Simulation summary

We ran DFT-HSE06 on Sr2AuO2Br [R-3m] and found that its computed band gap is 3.85 eV. We ran DFT (LDA) on In5AlP6 [P3m1] and found that its computed band gap is 0.92 eV. We ran DFT-PBEsol on MgHgZnSe3 [P3m1] (-1% biaxial strain in the (11-20) plane) and found that its computed band gap is 0.23 eV. When Au3Al [P-6m2] is calculated with DFT-HSE06, the computed band gap is 0.00 eV. We ran revPBE0 on MgLu$_{2}$GeO$_{6}$ [R3] (-1.2% biaxial strain in the (0001) plane) and found that its computed band gap is 6.96 eV. When SrAgO$_{2}$ [C2/m] (+2.4% uniaxial strain along [001]) is calculated with DFT-HSE06, the computed band gap is 1.53 eV. We ran HISS on Hf2AlN [C2/m] and found that its computed band gap is 0.00 eV. We ran TASK on ordered BCl$_{0.5}$Br$_{2.5}$ [Pm] (at 2 GPa) and found that its computed band gap is 4.74 eV. When PbMg4SeTe4 [I4/mmm] (at 6 GPa) is calculated with SCAN+rVV10, the computed band gap is 0.69 eV. We ran DFT-HSE06 on LuMo$_{2}$Si$_{2}$ [I4/mmm] and found that its computed band gap is 0.00 eV. When AuSn$_{2}$ [R$\bar{3}$m] is calculated with DFT-r2SCAN, the computed band gap is 0.00 eV. As measured, AuSn2 (Pbca) has a band gap of 0 eV (a metal, no gap). When Ni$_{2}$PtAl$_{3}$ [Cmmm] is calculated with r²SCAN+rVV10, the computed band gap is 0.00 eV. When CrMoRu [Imma] is calculated with DFT-HSE06, the computed band gap is 0.00 eV. We ran PBEsol+DMFT on L12 Fe$_{3}$Pt [Pm$\bar{3}$m] (+2.4% biaxial strain in the (110) plane, other dimensions held) and found that its computed band gap is 0.00 eV. When Ta [Im$\bar{3}$m] (-1% biaxial strain in the (111) plane) is calculated with DFT-HSE06, the computed band gap is 0.00 eV. When unstrained Ta (Im-3m) is measured, the band gap is 0 eV (a metal, no gap). When CuSn$_{2}$GaO$_{4}$ [C2/m] (+1% uniaxial strain along [001]) is calculated with HSE12s, the computed band gap is 1.92 eV. When Ag$_{2}$Au$_{2}$Al [C2/m] is calculated with vdW-DF-cx, the computed band gap is 0.00 eV. We ran DFT-r2SCAN on NbSe [P$\bar{6}$m2] (on the lattice of NbS) and found that its computed band gap is 0.00 eV. When ordered AgIn$_{0.5}$Ga$_{0.5}$O$_{2}$ [P$\bar{3}$m1] is calculated with DFT-HSE06, the computed band gap is 1.76 eV. We ran HSE06+D3(BJ) on Fe$_{3}$CoS$_{4}$ [I$\bar{4}$2m] and found that its computed band gap is 0.00 eV. We ran HISS on CaScNi$_{2}$Ga$_{2}$ [P$\bar{3}$m1] and found that its computed band gap is 0.00 eV. We ran M05 on Mg$_{2}$ZrS$_{2}$O$_{2}$ [Cm] and found that its computed band gap is 4.30 eV. We ran DD-RSH-CAM on ZnSnN2 [R-3m] and found that its computed band gap is 1.94 eV. When CsRbCaH4 [I4mm] (+3% shear strain between [100] and [001]) is calculated with DFT-HSE06, the computed band gap is 4.14 eV.